- Mn$_5$Si$_3$ (P6$_3$/mcm), under uniaxial strain of +2% in the [11$\bar{2}$0] direction, other dimensions fixed: DFT (r2SCAN) near-Fermi-level density of states (DOS, window half-width ≈ 0.4 eV) 0.967 states/eV per atom
- Pd3Nb2Se8 (Pbam): DFT-PBEsol volume per atom 22.1 Å³ per atom
- La$_3$FeAl$_2$O$_9$ (P4/mmm): LAK (remark: doubtful) magnetization M 0.32 μ_B/atom
- MnFe$_2$PtNi$_8$ (P4mm): DFT-PBE near-Fermi-level density of states (DOS, window half-width ≈ 0.4 eV) 0.857 states/eV per atom, spin polarisation in the vicinity of the Fermi level -38.14 %, maximum site-projected spin moment 3.253 μB
- Hf$_2$CoRu$_2$Si$_4$ (Imm2): DFT-PBE volume per atom 15.8 Å³ per atom
- Mo$_3$C$_2$P (R32), biaxially strained by +2% in the (0001) plane: DFT-PBE volume per atom 12.2 Å³ per atom
- 10H-ZnS: DFT (r2SCAN) formation energy from the elements -1.00 eV/atom; vs measured: ZnS (F-43m): formation enthalpy -206 kJ/mol (298 K, thermochemical tables)
- V$_2$TeO$_6$ (P4$_2$/mnm): PBE+U formation energy from the elements -2.16 eV/atom